Ba2TaTiO6 [P4/mmm, tetragonal] by r²SCAN → density of electronic states g(E) within roughly 0.2 eV on either side of the Fermi level 0.229 states/eV per atom
Ni3Fe [Fm-3m, cubic] by PBEsol (remark: doubtful) → density of electronic states g(E) within roughly 0.2 eV on either side of the Fermi level 1.003 states/eV per atom, spin polarisation near the Fermi level -56.25 %
Sn4ZnTe5 [I4/mmm, tetragonal] by PBEsol → density of electronic states g(E) within roughly 0.2 eV on either side of the Fermi level 0.151 states/eV per atom
SnGe [F-43m, cubic] by rSCAN → density of electronic states g(E) within roughly 0.2 eV on either side of the Fermi level 0.025 states/eV per atom
RhCo [P-6m2], -2% biaxial strain in the (0001) plane by PBE → density of electronic states g(E) within roughly 0.2 eV on either side of the Fermi level 1.058 states/eV per atom, average v_F 3.750 10⁵ m/s, spin polarisation near the Fermi level -26.04 %, maximum site-projected spin moment 1.984 Bohr magnetons, energy relative to the unstrained structure 16.59 meV atom⁻¹, average in-plane stress (tensile positive) -10.28 GPa
L10 NiFe [P4/mmm], -1% biaxial strain in the (001) plane by r²SCAN → density of electronic states g(E) within roughly 0.2 eV on either side of the Fermi level 0.570 states/eV per atom, average v_F 5.473 10⁵ m/s, spin polarisation near the Fermi level -55.41 %, maximum site-projected spin moment 2.894 Bohr magnetons, energy relative to the unstrained structure 2.072 meV atom⁻¹, average in-plane stress (tensile positive) -3.114 GPa [experimental value: unstrained NiFe (alloy, Fm-3m): ordered moment = 2.6 μB (for Fe, neutron diffuse scattering)]
LaCeH6 [R-3m, rhombohedral] by PBE (remark: doubtful) → density of electronic states g(E) within roughly 0.2 eV on either side of the Fermi level 0.885 states/eV per atom
BaTi3O6 [P4/mmm, tetragonal], 3 GPa by PBE → density of electronic states g(E) within roughly 0.2 eV on either side of the Fermi level 0.367 states/eV per atom, spin polarisation near the Fermi level 54.27 %, maximum site-projected spin moment 1.026 Bohr magnetons
BaFe2S4 [I4/m, tetragonal], -1% uniaxial strain parallel to [001] by AM05 (remark: doubtful: the average over energy may be far from the value at the Fermi level itself, and can even change the other way) → density of electronic states g(E) within roughly 0.2 eV on either side of the Fermi level 0.677 states/eV per atom
Nb4CN3 [Pm-3m, cubic] by SCAN (remark: doubtful) → density of electronic states g(E) within roughly 0.2 eV on either side of the Fermi level 0.512 states/eV per atom
Sn2Ge2TeO [P4mm, tetragonal] by PBEsol → density of electronic states g(E) within roughly 0.2 eV on either side of the Fermi level 0.554 states/eV per atom
AuInH4 [Cmmm, orthorhombic], 4.5 GPa by optB88-vdW (remark: doubtful: the k-mesh, or the interpolation on it, may be too coarse) → density of electronic states g(E) within roughly 0.2 eV on either side of the Fermi level 0.121 states/eV per atom
rhombohedral antimony [R-3m, rhombohedral], 6 GPa by PBE+D3 (remark: doubtful) → density of electronic states g(E) within roughly 0.2 eV on either side of the Fermi level 0.165 states/eV per atom
TaW6 [C2/m, monoclinic] by AM05 (remark: doubtful: the k-mesh, or the interpolation on it, may be too coarse) → density of electronic states g(E) within roughly 0.2 eV on either side of the Fermi level 0.391 states/eV per atom
Ag2Cu3NiSn2 [Amm2, orthorhombic], (001) biaxial strain, ε_∥ = +2%, ε_⊥ = 0 by PBE → density of electronic states g(E) within roughly 0.2 eV on either side of the Fermi level 0.419 states/eV per atom
ThCr2Si2-type LaPd2As2, (001) in-plane biaxial strain of -1% by PBE → density of electronic states g(E) within roughly 0.2 eV on either side of the Fermi level 0.306 states/eV per atom, energy relative to the unstrained structure 1.324 meV atom⁻¹, average in-plane stress (tensile positive) -1.022 GPa
LiLaSnP2 [Pmmm, orthorhombic] by r²SCAN → density of electronic states g(E) within roughly 0.2 eV on either side of the Fermi level 0.270 states/eV per atom
hafnium ditelluride (HfTe2) [P-3m1, trigonal], (0001) in-plane biaxial strain of +1% by LDA → density of electronic states g(E) within roughly 0.2 eV on either side of the Fermi level 0.295 states/eV per atom, average v_F 4.869 10⁵ m/s
ZrHf3N4 [R-3m, rhombohedral] by PBE → density of electronic states g(E) within roughly 0.2 eV on either side of the Fermi level 0.307 states/eV per atom
CoNi2Ag3 [Cm, monoclinic], cell parameters taken from CoNi2Cu3 by PBEsol → density of electronic states g(E) within roughly 0.2 eV on either side of the Fermi level 1.302 states/eV per atom, spin polarisation near the Fermi level -72.62 %, maximum site-projected spin moment 1.389 Bohr magnetons
Zr2CN [R-3m, rhombohedral] by LDA → density of electronic states g(E) within roughly 0.2 eV on either side of the Fermi level 0.252 states/eV per atom, average v_F 8.250 10⁵ m/s
CoCu [Pm-3m, cubic], 10 GPa by LDA → density of electronic states g(E) within roughly 0.2 eV on either side of the Fermi level 0.784 states/eV per atom, average v_F 3.471 10⁵ m/s, spin polarisation near the Fermi level -72.94 %, maximum site-projected spin moment 1.325 Bohr magnetons
Ba2PSbSe6 [Fm-3m, cubic], cell parameters taken from Ba2PSbS6 by revPBE+D3(BJ) → density of electronic states g(E) within roughly 0.2 eV on either side of the Fermi level 0.462 states/eV per atom
Li2CdPb [P-6m2, hexagonal] by r²SCAN → density of electronic states g(E) within roughly 0.2 eV on either side of the Fermi level 0.434 states/eV per atom, average v_F 9.211 10⁵ m/s
NbSiC2 [P3m1, trigonal] by r²SCAN → density of electronic states g(E) within roughly 0.2 eV on either side of the Fermi level 0.205 states/eV per atom
PdNiAgIn2 [P3m1, trigonal] by PBEsol → density of electronic states g(E) within roughly 0.2 eV on either side of the Fermi level 0.517 states/eV per atom
AuIn [Pm-3m] by PBE → density of electronic states g(E) within roughly 0.2 eV on either side of the Fermi level 0.434 states/eV per atom, average v_F 10.76 10⁵ m/s, c11 63.85 GPa, c12 63.10 GPa, c44 -10.45 GPa
CoCuAl2 [P4/mmm], at 7.5 GPa by PBEsol → density of electronic states g(E) within roughly 0.2 eV on either side of the Fermi level 0.456 states/eV per atom
Ni4AgCuSn2 [R-3m, rhombohedral], (0001) in-plane biaxial strain of -0.8% by PBE → density of electronic states g(E) within roughly 0.2 eV on either side of the Fermi level 0.547 states/eV per atom, energy relative to the unstrained structure 1.487 meV atom⁻¹, average in-plane stress (tensile positive) -2.179 GPa
TaNb3Mo2C3 [P3m1, trigonal] by LDA → density of electronic states g(E) within roughly 0.2 eV on either side of the Fermi level 0.410 states/eV per atom
SrInVO4 [I4mm, tetragonal], 7.5 GPa by r²SCAN (remark: doubtful: the cells may be in different spin or electronic states, so their differences needn't come from the stated change) → density of electronic states g(E) within roughly 0.2 eV on either side of the Fermi level 0.295 states/eV per atom
inverse Heusler Mn2CoSb by PBEsol → density of electronic states g(E) within roughly 0.2 eV on either side of the Fermi level 0.812 states/eV per atom, average v_F 1.360 10⁵ m/s, spin polarisation near the Fermi level 95.37 %, maximum site-projected spin moment 2.940 Bohr magnetons